DFT results

RbZnAlBr6 (P312) by HSE06 => elastic stiffness c33 17.51 GPa, elastic stiffness c44 5.34 GPa, Poisson's ratio ν_H in the Hill approximation 0.309, isotropic aggregate V_P 2.684 km/s, transverse elastic wave velocity in the polycrystal 1.411 km/s, Debye temperature from elastic constants 145.7 K
intermetallic Ru7Rh2 (No. 162) by PBEsol => elastic stiffness c33 684.0 GPa, elastic stiffness c44 185.8 GPa, Poisson's ratio ν_H in the Hill approximation 0.234, isotropic aggregate V_P 6.995 km/s, transverse elastic wave velocity in the polycrystal 4.119 km/s, Debye temperature from elastic constants 572.3 K
Zr2OS (No. 194) by PBEsol => elastic stiffness c33 284.8 GPa, elastic stiffness c44 136.1 GPa, Poisson's ratio ν_H in the Hill approximation 0.293, isotropic aggregate V_P 6.707 km/s, transverse elastic wave velocity in the polycrystal 3.631 km/s, Debye temperature from elastic constants 497.7 K
intermetallic Ti2V3Fe (No. 166) by PBEsol => elastic stiffness c33 272.8 GPa, elastic stiffness c44 71.81 GPa, Poisson's ratio ν_H in the Hill approximation 0.345, isotropic aggregate V_P 6.637 km/s, transverse elastic wave velocity in the polycrystal 3.227 km/s, Debye temperature from elastic constants 451.2 K
Nb3GaC2 (P63/mmc) by PBEsol => elastic stiffness c33 355.8 GPa, elastic stiffness c44 156.4 GPa, Poisson's ratio ν_H in the Hill approximation 0.234, isotropic aggregate V_P 7.234 km/s, transverse elastic wave velocity in the polycrystal 4.264 km/s, Debye temperature from elastic constants 597.1 K
InAl3P3Bi (No. 156) by PBEsol => elastic stiffness c33 131.3 GPa, elastic stiffness c44 24.90 GPa, Poisson's ratio ν_H in the Hill approximation 0.313, isotropic aggregate V_P 4.912 km/s, transverse elastic wave velocity in the polycrystal 2.564 km/s, Debye temperature from elastic constants 295.6 K
Zr4NiSn (I422) by PBEsol => elastic stiffness c33 154.4 GPa, elastic stiffness c44 37.57 GPa, direction-averaged Drude plasma frequency 2.501 eV, basal-plane Drude plasma energy ħω_p 2.154 eV, Drude plasma energy ħω_p along the c axis 3.080 eV, ρ_0λ averaged over transport directions 16.59 10⁻¹⁶ Ω m²
SnGeSi6 (No. 111) by r2SCAN => elastic stiffness c33 143.2 GPa, elastic stiffness c44 70.60 GPa, Poisson's ratio ν_H in the Hill approximation 0.216, H_V (empirical estimate) 8.919 GPa, isotropic aggregate V_P 6.931 km/s, transverse elastic wave velocity in the polycrystal 4.174 km/s
titanium tantalum niobium carbide (TiTa3Nb2C6) (No. 156) by PBEsol => elastic stiffness c33 565.6 GPa, elastic stiffness c44 256.0 GPa, Poisson's ratio ν_H in the Hill approximation 0.219, isotropic aggregate V_P 7.540 km/s, transverse elastic wave velocity in the polycrystal 4.522 km/s, Debye temperature from elastic constants 673.7 K
zirconium titanium copper nitride (ZrTi2CuN) (No. 123) by HSE06 => elastic stiffness c33 381.5 GPa, elastic stiffness c44 85.93 GPa, Poisson's ratio ν_H in the Hill approximation 0.248, isotropic aggregate V_P 7.241 km/s, transverse elastic wave velocity in the polycrystal 4.190 km/s, Debye temperature from elastic constants 567.3 K
La3AuAl3Si2 (P-62m) by PBEsol => elastic stiffness c33 155.6 GPa, elastic stiffness c44 72.79 GPa, Poisson's ratio ν_H in the Hill approximation 0.314
intermetallic TiCu4Al3 (No. 123) by PBEsol => elastic stiffness c33 173.3 GPa, elastic stiffness c44 90.50 GPa, Poisson's ratio ν_H in the Hill approximation 0.307, isotropic aggregate V_P 6.012 km/s, transverse elastic wave velocity in the polycrystal 3.171 km/s, Debye temperature from elastic constants 447.7 K
intermetallic Pd2AuIn2 (No. 156) by PBEsol => elastic stiffness c33 247.2 GPa, elastic stiffness c44 14.72 GPa, direction-averaged Drude plasma frequency 6.408 eV, basal-plane Drude plasma energy ħω_p 7.064 eV, Drude plasma energy ħω_p along the c axis 4.835 eV, ρ_0λ averaged over transport directions 11.00 10⁻¹⁶ Ω m²
Ti2Al (P63/mmc) by r2SCAN => elastic stiffness c33 245.0 GPa, elastic stiffness c44 76.65 GPa, Poisson's ratio ν_H in the Hill approximation 0.243, isotropic aggregate V_P 7.367 km/s, transverse elastic wave velocity in the polycrystal 4.292 km/s, Debye temperature from elastic constants 557.3 K
Cu2TeBr6 (No. 148) by optPBE-vdW => elastic stiffness c33 19.48 GPa, elastic stiffness c44 4.14 GPa, Poisson's ratio ν_H in the Hill approximation 0.296
titanium gallium nitride (Ti6Ga2N) (No. 139) by PBEsol => elastic stiffness c33 162.2 GPa, elastic stiffness c44 85.27 GPa, Poisson's ratio ν_H in the Hill approximation 0.357, isotropic aggregate V_P 6.142 km/s, transverse elastic wave velocity in the polycrystal 2.898 km/s, Debye temperature from elastic constants 398.6 K
MgThBr6 (P-31m) by BEEF-vdW => elastic stiffness c33 52.98 GPa, elastic stiffness c44 1.51 GPa, highest zone-center phonon frequency of the computed cell 271.1 cm⁻¹, Poisson's ratio ν_H in the Hill approximation 0.298
Ba2SF2 (No. 164) by vdW-DF-C09 => elastic stiffness c33 90.35 GPa, elastic stiffness c44 28.67 GPa, Poisson's ratio ν_H in the Hill approximation 0.307, isotropic aggregate V_P 4.364 km/s, transverse elastic wave velocity in the polycrystal 2.303 km/s, Debye temperature from elastic constants 264.5 K
intermetallic Hf4ZnCu (No. 123) by PBEsol => elastic stiffness c33 154.8 GPa, elastic stiffness c44 76.82 GPa, direction-averaged Drude plasma frequency 3.677 eV, basal-plane Drude plasma energy ħω_p 3.998 eV, Drude plasma energy ħω_p along the c axis 2.933 eV, ρ_0λ averaged over transport directions 13.87 10⁻¹⁶ Ω m²
ZnInAsTe (No. 160) by PBEsol => elastic stiffness c33 97.10 GPa, elastic stiffness c44 20.57 GPa, Poisson's ratio ν_H in the Hill approximation 0.300, isotropic aggregate V_P 3.898 km/s, transverse elastic wave velocity in the polycrystal 2.085 km/s, Debye temperature from elastic constants 228.0 K
Al2NP (No. 160) by HSE06 => elastic stiffness c33 302.9 GPa, elastic stiffness c44 52.20 GPa, Poisson's ratio ν_H in the Hill approximation 0.275, H_V (empirical estimate) 9.902 GPa, isotropic aggregate V_P 8.774 km/s, transverse elastic wave velocity in the polycrystal 4.891 km/s
EuGe2-type BaSi2, P = 2 GPa by PBEsol => elastic stiffness c33 88.23 GPa, elastic stiffness c44 60.31 GPa, Poisson's ratio ν_H in the Hill approximation 0.233, isotropic aggregate V_P 5.253 km/s, transverse elastic wave velocity in the polycrystal 3.099 km/s, Debye temperature from elastic constants 356.2 K; vs expt.: BaSi2 (Pnma) at ambient pressure: longitudinal speed of sound = 4.1 km/s (measured sound velocity), Debye temperature = 260 K
intermetallic SrCa3Zn6Ga2 (No. 160) by PBEsol => elastic stiffness c33 96.21 GPa, elastic stiffness c44 34.09 GPa, Poisson's ratio ν_H in the Hill approximation 0.233, isotropic aggregate V_P 4.356 km/s, transverse elastic wave velocity in the polycrystal 2.571 km/s, Debye temperature from elastic constants 313.5 K
strontium calcium rhodium germanide (SrCaRh2Ge2) (No. 99) by PBEsol => elastic stiffness c33 39.23 GPa, elastic stiffness c44 33.93 GPa, direction-averaged Drude plasma frequency 3.583 eV, basal-plane Drude plasma energy ħω_p 3.463 eV, Drude plasma energy ħω_p along the c axis 3.812 eV, ρ_0λ averaged over transport directions 16.21 10⁻¹⁶ Ω m²